| Compound | Symmetry | Functional | Result | measured |
|---|---|---|---|---|
| rhombohedral ordered ZrAs0.5P0.5 | R-3m | r2SCAN+rVV10 | E_compound − E_competing phases 78 meV/atom; electronic DOS g(EF) 0.43 per eV per atom | - |
| orthorhombic K2Pd3Te4 | Fmmm | r2SCAN+rVV10 | ρ 5.74 g/cc; E_compound − E_competing phases 7 meV/atom; atomisation energy per atom 3.47 eV per atom | - |
| trigonal LiCaLaCl6 | P3 | DFT (r2SCAN) | electronic contribution to the dielectric constant 3.45 | - |
| orthorhombic Tl2PdBr2Cl2 | Cmmm | DFT (r2SCAN) | p-type Fermi surface complexity factor Nv*K* (10²¹ cm⁻³, 600 K) 0.5 | - |
| hexagonal Ba2CaCl6 | P-62m | hybrid DFT (HSE06) | calculated lowest direct bandgap 5.42 eV | - |
| Na2NbWO5N | Pc | DFT (r2SCAN) | cell volume per atom 11.8 Å3/atom | - |
| rhombohedral NaOH | R3m | DFT (r2SCAN) | cell volume per atom 11.4 Å3/atom | NaOH (P21/m): volume 10.98 Å³/atom (diffraction) |
| tetragonal Li2BeZnAs2 | P-4m2 | hybrid DFT (HSE06) | calculated lowest direct bandgap 1.82 eV | - |
| orthorhombic BaTaO2N | Pmc21 | hybrid DFT (HSE06) | calculated lowest direct bandgap 2.64 eV; calculated band gap with SOC 2.52 eV | BaTaO2N (Pm-3m): optical gap 1.9 eV (powder, optical absorption edge) |
| CeNF | R-3m | r2SCAN+rVV10 | calculated bandgap energy 1.15 eV | - |
| cubic CaCuH3 | Pm-3m | linear response in r2SCAN | EPC constant λ 0.24 | - |
| tetragonal BiSbTe | P4/nmm | a learned potential, which relaxed it where DFT didn't | volume after relaxation with a machine-learning potential only 30.01 Å3/atom; formation energy of the structure optimised solely with a machine-learnt potential 0.055 eV per atom; energy above the hull after geometry optimization with a machine-learning force field alone 166 meV/atom | - |
| orthorhombic FeRhIr4 | Pmmm | DFT (r2SCAN) | degree of current spin polarization (negative when minority-spin dominated) 5 %; lowest plasma frequency ωp along any direction 4.69 eV; intraband plasma frequency maximised over crystal directions 7.43 eV; resistivity scaling figure of merit ρ0 × λ 7.1 10⁻¹⁶ Ω m²; resistivity times electron mean free path along the axis where the product is smallest 4.9 10⁻¹⁶ Ω m²; ρ0λ along the worst transport axis 10.1 10⁻¹⁶ Ω m² | - |
| orthorhombic Li3AuS2 | Ibam | G0W0 with spin-orbit coupling | calculated bandgap energy 3.11 eV | - |
| monoclinic ordered MgNiGa1.5Al0.5 | Cm | DFT (r2SCAN) | ρ 5.46 g/cc; E_compound − E_competing phases 32 meV/atom; atomisation energy per atom 3.45 eV per atom; electronic DOS g(EF) 0.32 per eV per atom | - |
| tetragonal ScCuP2 | P4/nmm | r2SCAN+rVV10 | cell volume per atom 14.9 Å3/atom | - |